Simulation summary

Q: What does r²SCAN0 give for K2SO4 in Pnma?
A: The isotropic shear modulus is 18.8 GPa, the Young's modulus (isotropic average) is 47.8 GPa, the aggregate Poisson's ratio is 0.273, the C11 is 64.8 GPa, the C12 is 23.8 GPa and the C13 is 22.2 GPa.
When it is measured, the shear modulus is 17.4 GPa, the Young's modulus is 44.1 GPa and the Poisson's ratio is 0.27.

Task: estimate the PBE+D3 result for AlN in F-43m.
Answer: TO phonon wavenumber at the Brillouin zone centre 654 cm⁻¹
Measurements on it find a zone-centre TO phonon of 655 cm⁻¹ (zincblende).

Task: estimate the GGA-PBE result for tetragonal BaO2.
Answer: ΔEf -1.88 eV atom⁻¹
Experimentally, BaO2 (I4/mmm) has a formation enthalpy of -629.7 kJ/mol (298 K).

Task: estimate the r²SCAN+D4 result for alpha-Sn2Pd.
Answer: ΔEf -0.36 eV atom⁻¹
Experiment gives it a formation enthalpy of -150 kJ/mol (at 300 K, by direct drop calorimetry).

Q: What does r²SCAN give for PbCrO4 in P21/c?
A: The isotropic shear modulus is 21.6 GPa, the Young's modulus (isotropic average) is 56.3 GPa, the aggregate Poisson's ratio is 0.304, the C11 is 110 GPa, the C12 is 20.4 GPa and the C13 is 30.7 GPa.

Q: What does LC-ωPBE give for monoclinic HfO2 in P21/c (r²SCAN-relaxed geometry)?
A: The calculated minimum vertical gap between the valence and conduction bands is 11.40 eV.
Experimentally, it has a smallest direct gap of 5.61 eV (monoclinic, powder, 300 K, diffuse reflectance).

Task: estimate the rev-vdW-DF2 result for PdSe in P42/mbc.
Answer: volume 20.2 A^3/atom
Experiment gives it a volume of 19.50 Å³/atom (153 K, diffraction).

Task: estimate the r²SCAN result for VEuO4 in I41/amd.
Answer: lattice parameter a 7.256 angstrom and lattice parameter c 6.411 angstrom
When it is measured, a = 7.241, c = 6.368 Å (zircon, 300 K, powder XRD).

Q: What does DFT-LDA give for rock-salt LiBr?
A: The high-frequency dielectric constant ε∞ is 3.69.
In experiments on it, the electronic permittivity is 3.16 (293 K).

Q: What does DFT-LDA give for rock-salt RbF in Fm-3m?
A: The volume is 20.4 A^3/atom.
As measured, RbF (Fm-3m) has a volume of 22.43 Å³/atom (diffraction).

Q: What does AM05 give for gamma-Ag2WO4 in Fd-3m?
A: The volume is 14.5 A^3/atom.

Task: estimate the GGA-PBE result for La5Ge3 in P63/mcm.
Answer: net magnetic moment μ 0.00 μ_B/atom

Task: estimate the r²SCAN result for A15 IrV3.
Answer: ΔEf -0.56 eV atom⁻¹

Q: What does r²SCAN give for AlAs?
A: The static dielectric constant is 10.1.
In the lab, it shows a static permittivity of 10.06 (zincblende).

Task: estimate the vdW-DF2 result for D022 VNi3 in I4/mmm.
Answer: ΔEf -0.23 eV atom⁻¹

Q: What does rVV10 give for cubic double perovskite WMgBa2O6?
A: The lattice parameter a is 8.187 angstrom.
In experiments on WMgBa2O6 (Fm-3m), a = 8.112 Å (diffraction).

Q: What does MS2 give for zinc-blende CuI?
A: The longitudinal acoustic velocity (vL) is 3.33 km s⁻¹, the transverse sound velocity is 1.65 km s⁻¹ and the ΘD is 183 K.
When it is measured, the longitudinal speed of sound is 2.797 km/s (zincblende, single crystal, 300 K, Hill average of single-crystal constants, ultrasonic pulse) and the Debye temperature is 180 K.

Q: What does r²SCANh give for NaCl-type LaP (r²SCAN-relaxed geometry)?
A: The calculated minimum vertical gap between the valence and conduction bands is 0.70 eV.

Task: estimate the HSEsol result for VTbO4 in I41/amd.
Answer: lattice parameter a 7.099 angstrom and lattice parameter c 6.225 angstrom
Experimentally, it has a = 7.166, c = 6.317 Å (zircon, powder x-ray diffraction).

Q: What does r²SCAN+D3 give for alpha-quartz-type GaAsO4 in P3121?
A: The ΔEf is -1.67 eV atom⁻¹.
When it is measured, the formation enthalpy is -240.6 kcal/mol (298 K).

Task: estimate the optB86b-vdW result for BaNaP3O9 in P212121.
Answer: ΔEf -2.53 eV atom⁻¹

Q: What does optB86b-vdW give for chalcopyrite CuAlS2 in I-42d?
A: The C33 is 116 GPa, the C44 is 47.7 GPa and the C66 is 47.0 GPa.

Task: estimate the G₀W₀@r²SCAN result for beta-BiKSe2 (geometry from r2SCAN plus rVV10 nonlocal correlation).
Answer: calculated energy band gap 1.96 eV
When it is measured, the optical gap is 1.09 eV (at room temperature, by diffuse reflectance, on a powder).

Q: What does BEEF-vdW give for fluorite UO2?
A: The ΔEf is -3.36 eV atom⁻¹.
Experimentally, it has a formation enthalpy of -1085 kJ/mol (298 K).